Simulation summary

[mBEEF] CH3F2NOS (P-1): me* = 1.11 mₑ
[MACE-MPA-0+D3(BJ) (machine-learned potential)] MgSn3O4 (P4mm), at 1 GPa: atomic volume = 17.1 Å3/atom
[GGA-PBEsol] Hg3Cd5Se6Te2 (R3m), +0.75% axial strain in the [1-100] direction: strain energy = 0.157 meV/atom, uniaxial stress σ (positive in tension) = 0.261 GPa
[PET-OMat-S (machine-learned potential)] GaAlAu10Sr2 (P-4m2), -1% axial strain in the [001] direction: atomic volume = 20.2 Å3/atom
[r2SCAN+D3(BJ)] S (P21/c), at 2 GPa (remark: doubtful): b-axis length = 7.479 angstrom; vs measured: S (P21/c): a = 9.68, b = 7.641, c = 9.409 Å (163 K, X-ray structure analysis, on the paper's own axes)
[HISS+SOC] L12 Ir3Ti, external pressure of 2 GPa: atomic volume = 13.9 Å3/atom; vs measured: Ir3Ti (Pm-3m) at ambient pressure: volume 14.36 Å³/atom (diffraction)
[HSE] W2Ru2Cu3Ni (Cm): calculated band gap Eg = 0.00 eV
[HSE] BeCd3Te4 (R3m): ΔEf = -0.49 eV atom⁻¹